## ZnAl2Te4 [I-4]
HSE06 results
calculated VBM–CBM gap: 2.53 eV

## Ca4La2Ga5Hf2Si4BO28 [C2]
HSE06 results
calculated VBM–CBM gap: 5.90 eV

## hexagonal Li<sub>2</sub>O<sub>2</sub> [P6<sub>3</sub>/mmc]
r2SCAN results
calculated VBM–CBM gap: 2.83 eV
experiment: optical gap = 3.0 eV (powder, 295 K, UV/Vis diffuse reflectance)

## UHf3C4 [Pm-3m]
r2SCAN results
calculated VBM–CBM gap: 0.00 eV

## TaNF2 [Pnma]
HSE06 results
calculated VBM–CBM gap: 2.74 eV

## YPaAs<sub>3</sub> [P4/nmm]
r2SCAN results
calculated VBM–CBM gap: 0.00 eV

## Ca<sub>2</sub>(Se<sub>2</sub>O<sub>5</sub>)(SeO<sub>3</sub>) [P-1]
an optimally tuned hybrid with spin-orbit coupling results
calculated VBM–CBM gap: 6.05 eV

## K<sub>2</sub>SrSnO<sub>4</sub> [I-4]
HSE06 results
calculated VBM–CBM gap: 4.10 eV

## Sr<sub>5</sub>LaAlHf<sub>3</sub>Ge<sub>2</sub>O<sub>18</sub> [P2<sub>1</sub>/m]
HSE06 results
calculated VBM–CBM gap: 5.98 eV

## Sr8CuIn14PSe16S16 [Pm]
HSEsol results
calculated VBM–CBM gap: 1.82 eV

## Pb<sub>31</sub>BiTe<sub>32</sub> [Pm-3m]
r2SCAN+rVV10 results
calculated VBM–CBM gap: 0.00 eV

## Ba<sub>5</sub>Ge<sub>2</sub>N<sub>6</sub> [C2/c]
r2SCAN+rVV10 results
calculated VBM–CBM gap: 1.60 eV

## Mg3Ta4O12F2 [P21/c]
HSE06 results
calculated VBM–CBM gap: 5.06 eV

## Co5Ga4Bi2 [C2/m]
r2SCAN results
calculated VBM–CBM gap: 0.00 eV

## ZnBe<sub>3</sub>Te<sub>4</sub> [P3m1]
DD-RSH-CAM with spin-orbit coupling results
calculated VBM–CBM gap: 2.43 eV

## LiCuP2N4 [Pc]
HSE06 results
calculated VBM–CBM gap: 4.65 eV

## sulvanite Cu3NbS4 [P-43m]
DD-RSH-CAM with spin-orbit coupling results
calculated VBM–CBM gap: 3.15 eV

## MgSi<sub>2</sub>B<sub>12</sub> [Pbam]
r2SCAN results
calculated VBM–CBM gap: 1.99 eV

## Y<sub>12</sub>O<sub>11</sub>(O<sub>2</sub>)<sub>7</sub> [P1]
HSE06 results
calculated VBM–CBM gap: 4.35 eV

## Zn<sub>5</sub>In<sub>2</sub>Sn<sub>5</sub>N<sub>12</sub> [Cm]
HSE06 results
calculated VBM–CBM gap: 0.60 eV

## Cs<sub>20</sub>Li<sub>2</sub>Cu<sub>8</sub>TiNb<sub>8</sub>MoTe<sub>40</sub> [C2]
r2SCAN results
calculated VBM–CBM gap: 0.45 eV

## Be<sub>11</sub>NiSe<sub>12</sub> [Fdd2]
r2SCANh results
calculated VBM–CBM gap: 1.62 eV

## Zn<sub>8</sub>Te<sub>2</sub>Se<sub>5</sub>S [P3m1]
HSE06 results
calculated VBM–CBM gap: 1.30 eV

## GdGe39AsTe7Se32 [#1]
HSE06 results
calculated VBM–CBM gap: 1.01 eV